At the PBE level, CaReSbBi [I4/mmm] shows a calculated E_gap of 0.0 eV.
At the WC level, MnCoPd₂ [Pmmm] (+1% uniaxial strain along [001]) shows a calculated E_gap of 0.0 eV.
At the PBEsol level, NbW₂ReSe₈ [P3m1] shows a calculated E_gap of 0.0 eV.
According to HSE06, Hf₃Si₃N₈ [P6̄] has a calculated E_gap of 3.5 eV.
According to LDA, NiCuAl [F4̄3m] has a calculated E_gap of 0.0 eV.
At the GW (G0W0 from PBE) level, YLiH₂F₂ [R3m] shows a calculated E_gap of 6.3 eV.
At the PW91 level, Li₂SbNbO₆ [R3̄] shows a calculated E_gap of 2.7 eV.
At the HSE06 level, a sheet of SbInSe2Te (on the lattice of SbGaSe2Te) shows a calculated E_gap of 0.9 eV.
At the PBEsol level, Zr₆GaAl₅ [C2/m] shows a calculated E_gap of 0.0 eV.
According to PBE0@PBE, Cd₅HgS₂Se₄ [P3m1] has a calculated E_gap of 1.7 eV.
According to HSEsol, selenium disulfide (SeS₂) [C2] (C2 order with 33% unlike pairs) has a calculated E_gap of 2.1 eV.
According to GW (G0W0 from PBE), MgH₄O₂Cl₂ [C2/m] has a calculated E_gap of 8.3 eV.
Measurements on SnSSe (alloy, P-3m1) find a band gap of 1.59 eV (nanostructure, diffuse reflectance). According to LDA, Janus SnSSe [P3m1] has a calculated E_gap of 0.6 eV.
At the HSE06@PBE level, SrIn₂P₂ [P6₃/mmc] (+3% uniaxial strain along [0001], other dimensions held) shows a calculated E_gap of 1.0 eV.
Experimentally, unstrained WMoS4 (alloy, P63/mmc) has a band gap of 1.4 eV (photoluminescence at ambient conditions). According to GW (G0W0 from PBE), WMoS4 [Pm] (-0.5% biaxial strain in the (001) plane) has a calculated E_gap of 1.3 eV.
According to PBE, ScIn3N4 [P3m1] has a calculated E_gap of 0.6 eV.
At the WC level, SnSi₃ [Pmma] (+3% uniaxial strain along [010]) shows a calculated E_gap of 0.0 eV.
At the PBEsol+D3 level, a sheet of BiInSe3 (+0.75% biaxial strain in its plane) shows a calculated E_gap of 1.1 eV.
As measured, unstrained SnS2 (hexagonal, P-3m1) has a band gap of 2.3 eV. According to PBE0, 2H-tin(IV) sulfide [P3̄m1] (+1.6% biaxial strain in the (0001) plane, other dimensions held) has a calculated E_gap of 2.6 eV.
Experiment gives unstrained BN (hexagonal, P63/mmc) a band gap of 6.0 eV. According to LDA, h-BN [P63/mmc] (-4.5% biaxial strain in the (0001) plane, other dimensions held) has a calculated E_gap of 3.8 eV.
At the rSCAN level, strontium nitride bromide (Sr₂NBr) [R3̄m] shows a calculated E_gap of 2.3 eV.
According to PBEsol, nitratine (sodium nitrate) [R3̄c] has a calculated E_gap of 3.0 eV.
At the PBEsol level, YH2F [P4/mmm] (at 1.5 GPa) shows a calculated E_gap of 2.2 eV.
In experiments on TaO2 (P42/mnm), the band gap is 0.3 eV (film, spectroscopic ellipsometry). At the HSE06 level, TaO2 [I41/amd] (on the lattice of TiO2) shows a calculated E_gap of 0.0 eV.